Simulation summary

Calculations on ZrTi<sub>2</sub>O in Cmmm, orthorhombic with HSEsol yield a volume of 14.3 Å³/atom.
With MVS, we obtain for In<sub>3</sub>Al<sub>2</sub>P<sub>5</sub> in Imm2, orthorhombic an electron effective mass of 0.34 m_e.
Calculations on Hf<sub>3</sub>ZrRh<sub>2</sub> in P4/mmm, tetragonal with GGA-PBEsol yield an elastic constant C33 of 192.2 GPa, an elastic constant C44 of 66.45 GPa, a Drude plasma energy (mean over directions) of 4.224 eV, a Drude plasma energy (in the basal plane) of 4.695 eV, a Drude plasma energy (along c) of 3.074 eV and a resistivity times mean free path, ρλ (mean over directions) of 12.14 10⁻¹⁶ Ω m².
Experiment gives H3BOF4 (P-1) a volume of 9.84 Å³/atom (diffraction). With HSE06+D3(BJ), we obtain for H3BOF4 in P-1 a volume of 9.7 Å³/atom.
With r²SCAN, we obtain for Hf<sub>2</sub>SnSiO<sub>8</sub> in I-4m2, tetragonal a volume of 11.9 Å³/atom.
With r2SCAN+SOC, we obtain for BaSrPt2As2 in P-3m1 a calculated band gap of 0.00 eV.
With rVV10, we obtain for MoPt2Se4Te2 in C2/m a bulk modulus of 48 GPa.
With GGA-PBEsol, we obtain for CaWSeO<sub>3</sub> in P1, triclinic a density of 5.757 g/cm³, a mean distance to the nearest neighbour of 1.975 Å, a lattice constant a of 5.857 Å, a lattice constant b of 5.997 Å, a lattice constant c of 6.600 Å and a mean distance from O to its nearest neighbour of 1.788 Å.